Simulation summary

## CsK3Br4 (space group Pm-3m)
PBE+D3 results
remark: doubtful: it includes the strain energy of another functional's geometry
enthalpy of mixing ΔH_mix from the Fm-3m end members KBr and CsBr: 29.95 meV per atom

## RbO3F (space group #160)
rSCAN results
computed band gap: 2.74 eV

## graphite (C) (space group #194), (0001) biaxial strain, ε = -1%
DFT-LDA results
energy difference ΔE with respect to the unstrained lattice: 6.995 meV per atom
average of the two in-plane principal stresses (tension taken as positive): -13.90 GPa

## GaSrSiH (space group #156)
GGA-PBEsol results
modulus of rigidity (Hill average): 45.20 GPa
Young's modulus E in the Hill approximation: 106.7 GPa
C11: 154.0 GPa
C12: 35.87 GPa
C13: 24.52 GPa

## rocksalt MgO, (111) biaxial strain, ε = -2.4%
GGA-PBEsol results
bulk modulus: 185 GPa
measured: unstrained MgO (Fm-3m): bulk modulus = 160.3 GPa (ground-state structure, not zinc-blende)

## AlInN2 (space group #166)
GGA-PBEsol results
bulk modulus: 214 GPa

## Au (space group Fm-3m), +2% biaxial strain in the (001) plane, other dimensions held
r²SCAN results
ρλ figure of merit for basal-plane transport: 8.727 10⁻¹⁶ Ω m²
bulk resistivity × MFP, c direction: 8.764 10⁻¹⁶ Ω m²
energy difference ΔE with respect to the unstrained lattice: 12.30 meV per atom
average of the two in-plane principal stresses (tension taken as positive): 5.347 GPa

## 3C-SiC
GGA-PBE results
harmonic mean of the directional hole effective masses: 0.495 m_0
measured: hole mass = 0.45 m_e (3C)

## Al3Cu (space group Pm-3m)
GGA-PBE results
DOS near E_F (about ±0.4 eV): 0.350 states/eV per atom

## tetragonal LaC2, (001) biaxial strain, ε = +1%
GGA-PBEsol results
lattice strain Δd/d_0 of the (001) planes: -0.128 %

## rock-salt SrTe (space group Fm-3m), at 1 GPa
DFT-LDA results
computed smallest direct gap: 2.504 eV
measured: SrTe (Fm-3m) at ambient pressure: smallest direct gap = 3.6 eV (optical spectroscopy)

## Ba (space group Im-3m)
PBEsol+SOC results
DOS near E_F (about ±0.2 eV): 1.309 states/eV per atom

## zincblende ZnSe (space group #216), uniaxial [001] strain of -1%
GW (G₀W₀@PBE) results
computed smallest direct gap: 2.341 eV
measured: unstrained ZnSe (zincblende, F-43m): band gap = 2.67 eV

## B1 MgSe, at a pressure of 6 GPa
GGA-PBEsol results
a: 5.309 Å
ρ: 4.584 g/cc
nearest-neighbor distance averaged over all atoms: 2.655 Å
shortest Mg nearest-neighbour distance: 2.655 Å
maximum distance from Mg to its first-shell neighbors: 2.655 Å
relative volume change: -7.537 %
measured: MgSe (rock salt, Fm-3m) at ambient pressure: density = 4.2 g/cm³; MgSe (rock-salt, Fm-3m) at ambient pressure: a = 5.45 Å (298 K)

## BeZnS2 (space group P-4m2)
GGA-PBE results
harmonic mean of the directional hole effective masses: 0.447 m_0

## alpha-GaF3
GGA-PBEsol results
c-axis length: 13.15 Å
ρ: 4.492 g/cc
nearest-neighbor distance averaged over all atoms: 1.901 Å
measured: a = 5.012, c = 12.99 Å (293 K, diffraction), density = 4.47 g/cm³ (trigonal, heated in F2 at 630 C)

## Al8SrBa (space group #65)
GGA-PBEsol results
ρ: 3.271 g/cc
nearest-neighbor distance averaged over all atoms: 2.806 Å
unit-cell parameter b: 11.24 Å
average bond length from Sr to its 16 closest atoms: 3.502 Å
average bond length from Ba to its 16 closest atoms: 3.504 Å

## antifluorite Mg2Ge
GGA-PBEsol results
a: 6.359 Å
ρ: 3.132 g/cc
nearest-neighbor distance averaged over all atoms: 2.753 Å
average bond length from Mg to its 4 closest atoms: 2.753 Å
measured: a = 6.392 Å (fluorite type (C1)), density = 3.09 g/cm³ (298 K)

## AlB2-type LuB2 (space group #191)
GGA-PBEsol results
DOS near E_F (about ±0.2 eV): 0.289 states/eV per atom
⟨v_F⟩: 6.908 10⁵ m/s
directionally averaged bare plasma frequency: 5.896 eV
unscreened plasma energy in the basal plane: 6.005 eV
intraband plasma frequency ω_p (E ∥ c): 5.673 eV
mean ρ_0 × λ over crystal directions: 10.03 10⁻¹⁶ Ω m²

## rock-salt CdS (space group Fm-3m)
PBE+D3(BJ) results
volume per atom: 20.4 Å³ per atom
measured: CdS (F-43m): volume = 24.81 Å³/atom (diffraction)

## ZnMgBeTe3 (space group #156)
HSE06@PBE results
computed smallest direct gap: 2.713 eV

## β-MoB2 (space group #166), (0001) biaxial strain, ε = +1.5%
r²SCAN results
DOS near E_F (about ±0.2 eV): 0.297 states/eV per atom
directionally averaged bare plasma frequency: 6.115 eV
unscreened plasma energy in the basal plane: 5.454 eV
intraband plasma frequency ω_p (E ∥ c): 7.258 eV
mean ρ_0 × λ over crystal directions: 9.258 10⁻¹⁶ Ω m²
ρλ figure of merit for basal-plane transport: 10.86 10⁻¹⁶ Ω m²

## GaBPSb (space group #156), (0001) biaxial strain, ε = +3%
PBE0@PBE results
computed band gap: 1.68 eV

## Mo2AsP (space group P-6m2)
r²SCAN results
volume per atom: 15.2 Å³ per atom

## Ca2AsI (space group #166)
GGA-PBEsol results
volume per atom: 29.9 Å³ per atom
measured: volume = 31.10 Å³/atom (diffraction)

## Nb2TaN3 (space group #189)
WC results
ΔH_f: -1.56 eV/atom

## SrCdGe (space group P-6m2)
GGA-PBEsol results
volume per atom: 27.0 Å³ per atom

## MgCdS2 (space group P-4m2)
LAK results
volume per atom: 24.5 Å³ per atom

## inverse perovskite InTi3C
GGA-PBEsol results
remark: without LO-TO splitting
highest phonon wavenumber at q = 0 (without LO–TO splitting): 662 cm⁻¹

## Ga2AlP3 (space group I-4m2)
GFN1-xTB (tight binding) results
volume per atom: 22.1 Å³ per atom

## TaZr2SbN4 (space group #187)
r²SCAN results
remark: without LO-TO splitting
highest phonon wavenumber at q = 0 (without LO–TO splitting): 664 cm⁻¹

## IrWGe2 (space group #225)
GGA-PBEsol results
lowest zone-centre optic mode frequency (negative when imaginary): 116.4 cm⁻¹
λ_e-ph: 0.688
electron MFP at 300 K: 4.508 nm